Within harmonic transition-state theory on RPBE//rev-vdW-DF2, the reaction H2* + Cl* → HCl* + H* on Al/Ni-terminated NiAl(110) (remark: DFT didn't follow the whole path) is found to have a common logarithm of the rate constant of the forward reaction in s⁻¹ per site, at 200 °C and unit coverages of 2.5, a common logarithm of the rate constant of the forward reaction in s⁻¹ per site, at 300 °C and unit coverages of 3.9, a common logarithm of the rate constant of the forward reaction in s⁻¹ per site, at 400 °C and unit coverages of 4.8 and a 300 °C reverse rate constant per site at unit coverages, log10(k/s⁻¹) of 8.9. Within dielectric-dependent r2SCAN hybrid on r2SCAN geometries, the non-dissociated 60° dislocation in zinc(II) sulfide in F-43m, cubic (b = 1/2⟨110⟩, line direction ⟨110⟩, slip plane (111), lowest-energy core found, periodic dislocation dipole, core separation 18 Å) (remark: not checked against measurements; a split core, whose energy depends on the cell) is found to have a mean line energy of the S and Zn cores, including core and elastic contributions of 0.982 eV/Å. A Cl atom (in Cl3Hf; bonded to Hf, and to Ti of the surface; one of 2 alike) of the adsorbed product of the step HfCl4 → HfCl3* + Cl* on bare rutile TiO2(110) (coverage 0.87 per nm²) was studied in HSE06 ΔSCF on r2SCAN+rVV10 geometries (remark: its lab check passed, but had no case like this; the product may have lower forms), where its Cl 2p3/2 BE (vs. E_vac of the adsorbate-free surface, one-point calibration to experiment) equals 204.44 eV. a Ge dangling bond (backed by two O and one Ge) with added F near the interface of GeO2 on Ge(001) (model 2) (1.2 Å into the a-GeO2 from interface 1) was studied in DFT-r2SCAN (remark: one site in one model; the site was built around H, so may be tight; a lower structure may be missing; not checked against measurements), where its energy released on trapping interstitial fluorine from 8.8 Å inside the germanium (positive if bound, Fermi energy at the germanium valence band top) equals 2.10 eV, its binding energy relative to interstitial F at a depth of 8.8 Å in the Ge (positive if bound) with the Fermi level at Ge midgap equals 2.10 eV and its binding energy with respect to the fluorine interstitial 8.8 Å deep in the germanium (positive when bound) for a Fermi level at the germanium conduction band edge equals 2.02 eV. Within PBE0-D3(BJ)//ωB97X-D3(BJ), the gas-phase oxidative addition Rh(acac)(CO) + HI → RhH(acac)I(CO) (acac: acetylacetonate) (remark: the same calculation in ωB97M-V missed its lab check on transition metals' reaction enthalpies) is found to have an enthalpy change of the reaction at 298 K of -163.1 kJ/mol. polar orthorhombic (Pca21) Hf0.5Zr0.5O2 with Si on 3.12% of the cation sites (stress-free, one quasi-random Zr16Hf15SiO64 cell, lowest unconstrained path found for polarization reversal in 32 formula units) was studied in DFT-PBEsol (remark: not checked against measurements), where its ferroelectric switching barrier equals 19.2 meV per formula unit. the CH3C(O)NCH2* + O* → CH3C(O)NCH* + OH* step on the (111) surface of Cu was studied in harmonic transition-state theory on r2SCAN+rVV10//rev-vdW-DF2 (remark: the same calculation in rev-vdW-DF2 missed its lab check on barriers), where its common logarithm of the rate constant of the forward reaction in s⁻¹ per site, at 200 °C and unit coverages equals 3.1, its common logarithm of the rate constant of the forward reaction in s⁻¹ per site, at 300 °C and unit coverages equals 4.9, its common logarithm of the rate constant of the forward reaction in s⁻¹ per site, at 400 °C and unit coverages equals 6.2 and its 300 °C reverse rate constant per site at unit coverages, log10(k/s⁻¹) equals 5.4. Within CCSD(T)//ωB97X-D3(BJ), the electron-induced dipolar dissociation of gaseous CHFI into F⁻ and CHI⁺ (remark: not checked against measurements) is found to have an E_th (thermochemical, 0 K) of 9.92 eV. Within HSE06 on r2SCAN geometries, an O atom (bonded to 2 In and 2 Zn; 3.95 Å from the defect) at interstitial H (charge +1; as a hydroxyl; nearest metals In at 2.6 Å, In at 2.7 Å, Ga at 2.9 Å, In at 3.0 Å and Ga at 3.1 Å) in amorphous indium gallium zinc oxide with an atomic ratio of In:Ga:Zn = 3:1:2 (remark: such values missed their lab check; a learned potential made the glass) is found to have a ¹⁷O quadrupolar coupling constant C_Q of -2.91 MHz. Within HSE06 + Boltzmann transport with a constant mean free path, Ta2NiSe5 in Cmcm (r2SCAN structure, axes a < b < c) (remark: not checked against measurements; without dispersion, so weakly bound layers or chains may lie too far apart; its Fermi surface is small, so slight doping could change this greatly) is found to have an orbital contribution to the transverse MR ratio (3-axis avg., B·λ = 100 T·nm) of 7.4 %, an orbital contribution to the transverse MR ratio (3-axis avg., B·λ = 1000 T·nm) of 110 %, an orbital Δρ_∥/ρ_0 averaged over three axes at Bℓ = 100 T·nm of 2.9 % and an orbital Δρ_∥/ρ_0 averaged over three axes at Bℓ = 1000 T·nm of 16 %. an adlayer of CH3C on the Si-terminated (111) surface of C54 TiSi2 (cell cross-section 1.36 nm^2) was studied in r2SCAN+rVV10//rev-vdW-DF2 (remark: not checked against measurements; the surface itself rearranges), where its average formation energy per adsorbed species at 7.3 per square nanometre, relative to CH4 and H2 in the gas phase equals 2.19 eV, its average formation energy per adsorbed species at 9.5 per square nanometre, relative to CH4 and H2 in the gas phase equals 2.39 eV and its average formation energy per adsorbed species at 11.0 per square nanometre, relative to CH4 and H2 in the gas phase equals 2.69 eV. Within ωB97M-V/SMD//B3LYP-D4, the aqueous cleavage of the Si-O bond of Si(OH)3-OSi(OH)3 (a cluster model of SiO2) by water (1 further explicit water, in pure water, associative path) (remark: this method missed its lab check; the change with temperature is unreliable) is found to have an activation free energy at 80 °C (largest rise from the reactants or any earlier minimum) of 118.5 kJ/mol, a log10 of the Eyring rate constant per bond (s⁻¹) in pure water at 80 °C of -4.7, an activation free energy at 160 °C (largest rise from the reactants or any earlier minimum) of 133.9 kJ/mol and a log10 of the Eyring rate constant per bond (s⁻¹) in pure water at 160 °C of -3.2. CaGe in Cmcm, orthorhombic (c < a < b setting) was studied in RPBE, where its lattice constant a equals 4.626 Å, its b equals 11.041 Å and its cell parameter along the c axis equals 4.077 Å. Experimentally, it has a = 4.57, b = 10.832, c = 3.998 Å (single crystal, 200 K, single-crystal X-ray diffraction, on the paper's own axes). the aqueous cleavage of the Ge-Sn bond of Ge(OH)3-SnH3 (a cluster model of GeSn) by HF (3 further explicit waters, etchant at 1 mol/L, associative path) was studied in ωB97M-V/C-PCM//B3LYP-D4 (remark: this method missed its lab check), where its activation free energy at 25 °C (largest rise from the reactants or any earlier minimum) equals 132.6 kJ/mol and its log10(k_Eyring/s⁻¹) per bond at 25 °C with 1 mol/L etchant equals -10.4. An O atom (bonded to 2 In and 1 Ga; 3.29 Å from the defect) at interstitial H (charge +1; as a hydroxyl; nearest metals In at 2.4 Å, In at 2.8 Å, Zn at 2.8 Å, In at 2.8 Å and In at 2.9 Å) in amorphous In-Ga-Zn oxide (In:Ga:Zn = 3:1:1) was studied in DFT-r2SCAN (remark: not checked against measurements; a learned potential made the glass; without the cell's charged background, about 0.2 eV higher per unit of positive charge; with the core hole its sign may differ), where its initial-state chemical shift of the O 1s binding energy from its mean in the defect-free film equals -0.07 eV and its defect-induced initial-state shift in the O 1s binding energy of the same atom equals 0.08 eV. Within transition-state theory on r2SCAN+rVV10, the reaction N-H* + Hf(MeCp)2Me2 → N-Hf(MeCp)Me2* + MeCpH (Hf(MeCp)2Me2 = dimethylbis(methylcyclopentadienyl)hafnium) on AlN(0001), with NH2 on three in four of the top Al atoms and NH3 on the rest (1.00 nm² cell, gas at 10 Pa) (remark: this method missed its lab check on sticking probabilities; a higher saddle may lie on the way; a lower path may exist; crowded by its periodic images; the polar slab has an unscreened field; with estimated vibrations) is found to have a log10 of the site-normalised net rate (s⁻¹) at 150 °C, parallel reactions not considered of -24.6, a log10 of the site-normalised net rate (s⁻¹) at 250 °C, parallel reactions not considered of -20.3, a log10 of the site-normalised net rate (s⁻¹) at 350 °C, parallel reactions not considered of -17.4 and a log10 of the site-normalised net rate (s⁻¹) at 450 °C, parallel reactions not considered of -15.2.